{"compound": "Al6 As1 N2 P2 Sb1", "space_group": "P1, No. 1", "method": "optB88-vdW", "remark": "doubtful: it includes the strain energy of another functional's geometry", "ΔEf [eV atom⁻¹]": -0.70}
{"compound": "BaMgPtO3", "space_group": "C2/m", "method": "MACE-MPA-0 (machine-learned potential)", "ΔEf [eV atom⁻¹]": -1.84}
{"compound": "Rh2NiInB", "space_group": "P4/mmm", "method": "r²SCAN+rVV10", "ΔEf [eV atom⁻¹]": -0.40}
{"compound": "Ni1 Pd2 Sc6 Zn3", "space_group": "Cmmm, No. 65", "method": "PBEsol", "ΔEf [eV atom⁻¹]": -0.57}
{"compound": "Cd1 P1 Rb1", "space_group": "P63/mmc, No. 194", "method": "r2SCAN", "ΔEf [eV atom⁻¹]": -0.46}
{"compound": "TaTi2Co9", "space_group": "P-3m1", "method": "optB88-vdW", "remark": "doubtful: it includes the strain energy of another functional's geometry", "ΔEf [eV atom⁻¹]": -0.29}
{"compound": "Hf1 N4 Ti1 Zr2", "space_group": "Pmmm, No. 47", "method": "PBEsol", "ΔEf [eV atom⁻¹]": -1.93}
{"compound": "Hf5In", "space_group": "P4/mmm", "method": "r2SCAN", "ΔEf [eV atom⁻¹]": -0.02}
{"compound": "Mn1 Ru2 Ta1", "space_group": "P4/mmm, No. 123", "method": "MACE-MPA-0 (machine-learned potential)", "ΔEf [eV atom⁻¹]": -0.28}
{"compound": "Au1 Hf4 Zn1", "space_group": "Cmmm, No. 65", "method": "BLYP", "remark": "doubtful: it includes the strain energy of another functional's geometry", "ΔEf [eV atom⁻¹]": -0.29}
{"compound": "Al1 P1 Se1 Zn1", "space_group": "R3m, No. 160", "method": "r2SCAN", "ΔEf [eV atom⁻¹]": -0.79}
{"compound": "strontium titanium trioxide", "space_group": "R-3c, No. 167", "method": "LDA", "remark": "doubtful: it includes the strain energy of another functional's geometry", "ΔEf [eV atom⁻¹]": -3.57, "expt.": "SrTiO3 (Pm-3m): formation enthalpy = -1671 kJ/mol (298 K, Kubaschewski's thermochemical tables)"}
{"compound": "N3 Nb1 Ti1 V1", "space_group": "Cm, No. 8", "method": "LDA", "remark": "doubtful: it includes the strain energy of another functional's geometry", "ΔEf [eV atom⁻¹]": -1.58}
{"compound": "Cs1 Li2 N1", "space_group": "P1, No. 1", "method": "PBEsol", "ΔEf [eV atom⁻¹]": -0.15}
{"compound": "MgBi4O8", "space_group": "P-1", "method": "r2SCAN", "ΔEf [eV atom⁻¹]": -1.38}
{"compound": "Hf2 O9 Pb3 Zr1", "space_group": "P3m1, No. 156", "method": "WC", "remark": "doubtful: it includes the strain energy of another functional's geometry", "ΔEf [eV atom⁻¹]": -2.64}